DFT results

At the DFT (PBE) level, a 2D form of MoS₂ shows a WF of 5.72 eV. At the DFT (PBE) level, InAlPSb (space group No. 25) ([010]–[100] shear strain: +3%) shows a mean nearest-neighbor separation of 2.547 Å, a shortest Sb–X distance (X in the first shell) of 2.655 Å and a distance from Sb to its farthest first-shell neighbor of 2.789 Å. At the MACE-MPA-0 (machine-learned potential) level, YTaO₄ (space group No. 115) shows a volume per atom of 11.7 Å³/atom. Experiment gives YTaO4 (P2/c) a volume of 12.21 Å³/atom (diffraction). At the DFT (PBE) level, Zr₄Mn₂C (space group No. 227) shows a volume per atom of 17.1 Å³/atom. According to r2SCAN meta-GGA, WTiSi₂ (space group No. 26) ([010] axis strained uniaxially by +1.5%) has a volume per atom of 14.4 Å³/atom. At the DFT-LDA level, Ge2SSe (space group Pmn21) (+1.6% biaxial strain in the (010) plane, other dimensions held) shows a calculated band gap of 1.02 eV. Experimentally, unstrained Ge2SSe (alloy, Pnma) has a band gap of 1.38 eV (polarised absorption and photoreflectance). At the DFT (PBE) level, Ba₇Cr₂Al₂Ge₉ (space group No. 42) shows a formation energy of -0.41 eV/atom. At the DFT (PBEsol) level, ordered Mg₀.₄Zn₀.₆O (space group No. 160) (-2.25% biaxial strain parallel to (112̄0), zero out-of-plane strain) shows a directionally averaged hole effective mass (harmonic mean) of 0.777 mₑ, an E(ε) − E(0) of 12.51 meV per atom and a mean biaxial stress (tension positive) of -7.487 GPa.